DFT results

With HSE06, we obtain for tetragonal Li2La4Pd3Pt3 (space group I4/mmm, No. 139) (remark: doubtful: it includes the strain energy of another functional's geometry) a formation energy per atom of -0.89 eV/atom.
Calculations on monoclinic lutetium orthovanadate (LuVO4) (space group P2/c, No. 13) with LDA (remark: doubtful: it includes the strain energy of another functional's geometry) yield a formation energy per atom of -3.25 eV/atom.
With PBEsol, we obtain for tetragonal CuHg2AlS4 (space group I-42m, No. 121) (on the lattice of CuHg2AlSe4) a computed electronic band gap of 0.00 eV.
With PBEsol, we obtain for TiHf2CN2 (space group I4mm) an incompressibility of 269 GPa.
Calculations on orthorhombic Al3BP3As (space group Pmm2, No. 25) (+0.75% biaxial strain in the (001) plane) with HSE06 yield a computed electronic band gap of 1.52 eV.
Calculations on tetragonal Mg2Y3Hf (space group P4/mmm, No. 123) with MACE-MPA-0 (machine-learned potential) yield a second-order elastic constant C44 of 42.11 GPa, a ν (Hill average) of 0.287, a polycrystalline longitudinal sound velocity of 3.930 km/s, a transverse sound velocity vt of the polycrystalline aggregate of 2.146 km/s and a Debye temperature derived from elastic moduli of 236.4 K.
With PET-OMAD-S (machine-learned potential), we obtain for tetragonal PdCu2Ag (space group P4/mmm, No. 123) a second-order elastic constant C44 of 83.17 GPa, a ν (Hill average) of 0.353, a polycrystalline longitudinal sound velocity of 4.514 km/s, a transverse sound velocity vt of the polycrystalline aggregate of 2.150 km/s and a Debye temperature derived from elastic moduli of 302.5 K.
With MACE-MPA-0 (machine-learned potential), we obtain for trigonal Cu2TiAs2 (space group P-3m1, No. 164) a softest optical mode frequency at q = 0 (negative if unstable) of 80.04 cm^-1.
Calculations on AlB2-type vanadium diboride (+1.5% uniaxial strain along [0001]) with r2SCAN yield a computed electronic band gap of 0.00 eV. When unstrained VB2 (P6/mmm) is measured, the band gap is 0 eV (a metal, no gap).
With rev-vdW-DF2, we obtain for tetragonal Cs3Ag2Br (space group P4/mmm, No. 123) a softest optical mode frequency at q = 0 (negative if unstable) of 27.84 cm^-1.
With HSE06, we obtain for tetragonal Cd2SnSiSb4 (space group I-42m, No. 121) a formation energy per atom of -0.01 eV/atom.
With PBEsol, we obtain for Cd3ZnS3Se (space group Pm) a computed electronic band gap of 0.94 eV.
With LDA, we obtain for hexagonal BaAuAs (space group P-6m2, No. 187) an atomic volume of 26.1 Å³/atom.
Calculations on cubic MnCoNiTl (space group F-43m, No. 216) with PET-OMat-S (machine-learned potential) yield a Voigt–Reuss–Hill shear modulus of 42.37 GPa, an E_VRH of 113.5 GPa, a second-order elastic constant C11 of 141.6 GPa, a second-order elastic constant C12 of 106.3 GPa, a second-order elastic constant C44 of 75.07 GPa and a ν (Hill average) of 0.340.
Calculations on tetragonal SrHgF4 (space group P4/mmm, No. 123) with BLYP (remark: doubtful: the cell is unstable against strain in DFT) yield a second-order elastic constant C44 of 3.27 GPa and a ν (Hill average) of 0.425.
Calculations on trigonal Ga2AlBSb4 (space group P3m1, No. 156) (+1% biaxial strain in the (0001) plane) with HSE06 yield a DOS within ~0.2 eV of EF of 0.026 states/eV per atom, an E_strain of 2.167 meV per atom and a mean in-plane stress (negative in compression) of 1.311 GPa.
With HSE06, we obtain for tetragonal GaAl2P3 (space group I-4m2, No. 119) (at 1 GPa) a computed minimum vertical band gap of 2.618 eV.
Calculations on KScS2 (space group P-3m1) with PET-OMAD-S+D3(BJ) (machine-learned potential) yield a softest optical mode frequency at q = 0 (negative if unstable) of 107.7 cm^-1.
Calculations on WSCl4 (space group P-1) with DD-r²SCANH yield a computed electronic band gap of 3.71 eV.
With HSE06+D3, we obtain for rhombohedral CNH6F (space group R3m, No. 160) (+1% biaxial strain in the (0001) plane) a unit-cell edge length a of 4.412 Å, a density of 1.145 g/cm^3, a mean nearest-neighbor separation of 1.127 Å, a minimum first-shell coordination distance d_min of F of 1.606 Å, a longest F–neighbour distance in the first coordination sphere of 1.606 Å and a (0001) out-of-plane strain of -1.194 %.
Calculations on trigonal Sn4TiS4Se6 (space group P3m1, No. 156) with rVV10 yield an atomic volume of 24.9 Å³/atom.
With MACE-MPA-0 (machine-learned potential), we obtain for trigonal Ta4NbWC3 (space group P3m1, No. 156) an incompressibility of 263 GPa.
With r2SCAN, we obtain for La4Fe2Zn2BC (space group I4/mmm) (remark: doubtful) an atomic volume of 22.5 Å³/atom.
With PBEsol, we obtain for stannite-type CuZn2GaSe4 a formation energy per atom of -0.56 eV/atom.